{"compound": "B20 CoGe", "space_group": "P213", "system": "(001) surface, 7.0 Å film", "method": "DFT-PBE", "work function [eV]": 4.49}
{"compound": "BiSbSTe2", "system": "As-on-Te substitution (AsTe) (next to 3 Sb) in a sheet, 7.14% As doping", "method": "DFT-PBE", "remark": "doubtful: the k-mesh, or the interpolation on it, may be too coarse", "work function [eV]": 4.63}
{"compound": "(111) fluorite-type Al2Pt surface", "space_group": "No. 225", "system": "6.8-Å-thick slab", "method": "DFT-PBEsol", "work function [eV]": 4.12}
{"compound": "Cd3Pd", "system": "slab model of the (111) surface, approx. thickness 7 Å, Ag instead of the outermost Cd", "method": "DFT-PBEsol", "work function [eV]": 4.69}
{"compound": "ZrNiSi2", "space_group": "Pmn21", "system": "(100) surface, 7.7 Å film", "method": "DFT (LDA)", "work function [eV]": 4.08}
{"compound": "NbSe2", "space_group": "P63/mmc", "system": "sheet, 1 layer", "experimental value": "NbSe2 (P63/mmc): work function = 5.9 eV", "method": "PBE+D3(BJ)", "work function [eV]": 5.50}
{"compound": "NbMoSe4", "space_group": "Cm", "system": "sheet, 2 layers", "method": "vdW-DF-cx", "work function [eV]": 5.62}
{"compound": "TiVGe2Si2", "space_group": "F222", "system": "(110) surface, 6.3 Å film", "method": "DFT-PBE", "work function [eV]": 4.58}
{"compound": "(110) MoSi2-type Al2Fe surface", "system": "6.3-Å-thick slab", "method": "DFT-PBEsol", "remark": "doubtful", "work function [eV]": 4.47}
{"compound": "(10-10) ZrN surface", "space_group": "No. 194", "system": "5.5-Å-thick slab", "experimental value": "ZrN (Fm-3m): work function = 3.9 eV", "method": "DFT-PBE", "work function [eV]": 2.74}
{"compound": "(111) Ru surface", "space_group": "No. 225", "system": "6.6-Å-thick slab", "experimental value": "Ru (hcp, P63/mmc): work function = 4.71 eV (298 K)", "method": "DFT-PBEsol", "work function [eV]": 5.35}
{"compound": "YCl", "space_group": "R-3m", "system": "sheet, 1 layer", "method": "rev-vdW-DF2", "work function [eV]": 4.98}